Simulation summary

DFT-r2SCAN predicts that IrSnBi in F-43m has a volume of 23 Å3/atom. DFT-r2SCAN gives tetragonal strontium tin ruthenium oxide Sr3SnRuO7 in I4mm a volume of 14 Å3/atom. r²SCAN+rVV10 gives K4NpS5 in I4/m a volume of 28 Å3/atom. DFT-r2SCAN gives PdCu$_2$Zn$_4$ in I4/mmm a volume of 14 Å3/atom. DFT-r2SCAN predicts that CaY2Pd9 in P4/mmm has a volume of 17 Å3/atom. DFT-r2SCAN gives trigonal AgF6LiSi in P-31c a volume of 12 Å3/atom. DFT-r2SCAN predicts that Na$_4$SnO$_4$ in P$\bar{1}$ has a volume of 15 Å3/atom. In experiments on it, the volume is 15.05 Å³/atom (293 K, diffraction). DFT-r2SCAN predicts that CaCu5-type ThIr$_5$ has a volume of 18 Å3/atom. Measurements on it find a volume of 17.48 Å³/atom (diffraction). DFT-r2SCAN gives Pd$_2$AgSb in Fm$\bar{3}$m a volume of 17 Å3/atom. DFT-r2SCAN predicts that CuAsS$_2$ in Pna2$_1$ has a volume of 21 Å3/atom. DFT-r2SCAN predicts that Y$_2$Zn$_3$Ge$_4$ in Cmce has a volume of 19 Å3/atom. DFT-r2SCAN predicts that Na$_4$Pd$_3$RhO$_8$ in C2/m has a volume of 12 Å3/atom. DFT-r2SCAN gives Ta2Pd3Pt2 in C2/m a volume of 16 Å3/atom. DFT-r2SCAN gives NaTl$_2$BiF$_6$ in P2$_1$/c a volume of 18 Å3/atom. r²SCAN+rVV10 gives ordered CaMg$_{0.5}$Zn$_{0.5}$Bi$_2$ in I$\bar{4}$m2 a volume of 28 Å3/atom. DFT-r2SCAN gives WRh$_4$Ir$_2$ in C2/m a volume of 14 Å3/atom. r²SCAN+U gives elpasolite Cs$_2$KCeF$_6$ a volume of 23 Å3/atom. DFT-r2SCAN gives VPd$_{12}$Bi$_3$ in P4/mmm a volume of 17 Å3/atom. DFT-r2SCAN predicts that Y$_2$Au$_3$Zn$_4$Al in P$\bar{4}$m2 has a volume of 19 Å3/atom. DFT-r2SCAN gives YFe2SiC in Cmcm a volume of 14 Å3/atom. DFT-r2SCAN predicts that Fe$_4$NiIr$_7$ in P$\bar{3}$m1 has a volume of 13 Å3/atom. DFT-r2SCAN gives ScHf$_3$Zr$_2$ in P$\bar{6}$2m a volume of 23 Å3/atom. r²SCAN+rVV10 predicts that C$_7$H$_8$ClNO$_6$ in P$\bar{1}$ has a volume of 9 Å3/atom. Measurements on it find a volume of 9.93 Å³/atom (223 K, diffraction). DFT-r2SCAN predicts that La$_2$PdSi$_3$ in Imm2 has a volume of 22 Å3/atom. r²SCAN+rVV10 gives K2Ca3I8 in C2/m a volume of 44 Å3/atom. DFT-r2SCAN predicts that IrGe in P6$_3$/mmc has a volume of 16 Å3/atom. As measured, IrGe (Pnma) has a volume of 15.37 Å³/atom (diffraction). DFT-r2SCAN predicts that Ti2CoIn in C2/m has a volume of 17 Å3/atom. DFT-r2SCAN gives NaGdSiS4 in P21 a volume of 23 Å3/atom. DFT-r2SCAN predicts that Na$_2$LiNpS$_4$ in P2/m has a volume of 21 Å3/atom. r²SCAN+U predicts that CoTe$_2$O$_5$ in Pbcn has a volume of 15 Å3/atom. r²SCAN+rVV10 gives Tl$_3$YU$_2$Te$_6$ in C2/m a volume of 35 Å3/atom. DFT-r2SCAN predicts that PrAs$_2$ in P2$_1$/c has a volume of 25 Å3/atom.